IrPt₂Al₄ [C2/m] | PET-OMat-S (machine-learned potential) | atomic volume 15.5 Å^3/atom
Cd₅ZnS₅Se [Cm], neutral selenium antisite on the sulfur site (site 4 of 5), 36-atom supercell | DFT (r2SCAN) | theoretical widest gap in the density of states around EF 1.538 eV | theoretical HOMO-LUMO energy gap ΔEHL 1.538 eV
tantalum dihydride [Fm3̄m], (111) surface, 20.8 Å thin film | DFT-LDA | D(E) averaged from about 0.2 eV below to about 0.2 eV above EF 0.323 states/eV per atom
RbScPo2 [R-3m] | HLE17 | theoretical bandgap 0.95 eV
LaAuSTe [Pbcm], bromine incorporated on the sulfur sublattice, 1 out of 8 | hybrid DFT (HSE06) | theoretical widest gap in the density of states around EF 1.230 eV | theoretical HOMO-LUMO energy gap ΔEHL 0.000 eV
V₃S₂ [I4/mmm], 2D sheet, thickness of 2 layers | r2SCAN+D3(BJ) | D(E) averaged from about 0.2 eV below to about 0.2 eV above EF 0.594 states/eV per atom
UPt₃ [P6₃/mmc], (0001) surface, 5.0 Å thin film | DFT-LDA | work function 4.76 eV
Tl2ZnSiTe4 [I-42m], neutral Tl vacancy, 32-atom cell, from the pure elements | DFT-LDA | formation enthalpy 0.95 eV
Ru3CoNi2 [Cm], (010) surface, 7.8 Å film | BEEF-vdW (remark: doubtful: it includes the strain energy of another functional's geometry) | E_surf 2.63 J m⁻²
titanium dioxide(B) [C2/m], selenium incorporated on the oxygen sublattice (site 2 of 4), 1 out of 24 | r2SCAN+D3(BJ)-ATM | theoretical widest gap in the density of states around EF 1.364 eV | theoretical HOMO-LUMO energy gap ΔEHL 1.364 eV [expt.: TiO2 (TiO2 (B), C2/m): band gap 3.0 eV (n-type)]
In2PSb [Cm], (010) surface, 6.6 Å film | HISS+SOC | CBM depth below vacuum 4.39 eV
HfTiAuCu [P4mm], (110) surface, 9.3 Å film | DFT (PBEsol) | work function 4.37 eV
LaInPo₂ [Amm2] | DFT (PBEsol) | lowest optical phonon frequency at Γ (imaginary shown as negative) 28.98 cm⁻¹
MgCd4SeTe4 [Cm], (010) surface, 4.5 Å film | hybrid DFT (HSE06) | E_surf 0.22 J m⁻²
WRh₃ [I4/mmm], (100) surface, 5.7 Å thin film | MACE-MPA-0 (machine-learned potential) | E_surf 2.70 J m⁻²
MgZn3O4 [C2/m], (100) surface, 11.0 Å film | DFT (PBEsol) | theoretical bandgap 1.57 eV [expt.: Mg0.25Zn0.75O (alloy, wurtzite, P63mc): band gap 3.8 eV (film, 300 K, optical absorption)]
Sr₂CoPtO₆ [I4/m] | DFT (PBEsol) (remark: without LO-TO splitting) | highest phonon wavenumber at q = 0 (without LO–TO splitting) 648 cm⁻¹
HfZrCr4 [F-43m], Ti substituting for Hf, 1 in 4 | DFT (r2SCAN) | D(E) averaged from about 0.4 eV below to about 0.4 eV above EF 0.717 states/eV per atom
Fe₃PdNi₆ [P2₁/m], (100) surface, 12.6 Å thin film | hybrid DFT (HSE06) | D(E) averaged from about 0.2 eV below to about 0.2 eV above EF 0.229 states/eV per atom | degree of spin polarisation around EF 0.63 % | largest atomic spin magnetic moment 3.400 Bohr magnetons
LaAgSeTe [R-3m], (11-20) surface, 11.8 Å film | SevenNet-0+D3(BJ) (machine-learned potential) | E_surf 0.67 J m⁻²
Sr₂CdTeO₆ [C2/m], (010) surface, 8.6 Å thin film | hybrid DFT (HSE06) | E_surf 1.06 J m⁻²
Fe₅Pd₇ [C2/m] | DFT (PBEsol) (remark: without LO-TO splitting) | highest phonon wavenumber at q = 0 (without LO–TO splitting) 259 cm⁻¹
ScHfRhCo [F4̄3m], (110) surface, 8.9 Å thin film | DFT (r2SCAN) | D(E) averaged from about 0.2 eV below to about 0.2 eV above EF 0.544 states/eV per atom | degree of spin polarisation around EF -8.30 % | largest atomic spin magnetic moment 1.428 Bohr magnetons
Ti4Co7Ge6 [Im-3m], Zn substituting for Co (4-fold site), 1 in 14 | N12 | D(E) averaged from about 0.4 eV below to about 0.4 eV above EF 0.791 states/eV per atom
L12 trinickel aluminide, indium incorporated on the aluminum sublattice, 25% In doping | DFT (PBEsol) | D(E) averaged from about 0.4 eV below to about 0.4 eV above EF 1.007 states/eV per atom | degree of spin polarisation around EF -24.93 % | cell spin magnetic moment 2.689 Bohr magnetons | largest atomic spin magnetic moment 0.244 Bohr magnetons
NbMoPt₂Al₄ [Pmm2] | DFT (PBEsol) | D(E) averaged from about 0.4 eV below to about 0.4 eV above EF 0.676 states/eV per atom
Nb₄CoIr₃Pb₄ [P4̄3m] | DFT (r2SCAN) | E_form -0.20 eV/atom
Pd₃NiCu₂ [P4/mmm], neutral palladium-site vacancy (next to 8 Cu), 24-atom supercell | DFT (PBEsol) | D(E) averaged from about 0.4 eV below to about 0.4 eV above EF 1.006 states/eV per atom | degree of spin polarisation around EF -40.32 % | cell spin magnetic moment 5.253 Bohr magnetons | largest atomic spin magnetic moment 0.884 Bohr magnetons
V₄Ni₂P₃, film with its surfaces parallel to the (010) planes, ~10 Å thick ({10-10} of the parent hexagonal lattice), outermost V replaced by Ta | hybrid DFT (HSE06) | work function 3.93 eV
BaN₃Br [P2₁/m] | DFT (PBEsol) | median photon energy of the optical transitions 7.187 eV
MgRhCoSi [F4̄3m] | DFT (r2SCAN) | D(E) averaged from about 0.4 eV below to about 0.4 eV above EF 0.411 states/eV per atom
Ga₅As₂Sb₃ [I4̄m2] | DFT (r2SCAN) | atomic volume 26.3 Å^3/atom